compound  symmetry  method  mean atomic volume [Å³ per atom]  experiment
VCoIrZn  F-43m  r2SCAN  12.8  -
ScCuAgZn  F4̄3m  r2SCAN  16.0  -
Ga  Cmcm  r2SCAN  18.1  volume 18.68 Å³/atom (257 K, diffraction)
K₂ThI₂Br₄  I4/mmm  r2SCAN+rVV10  39.3  -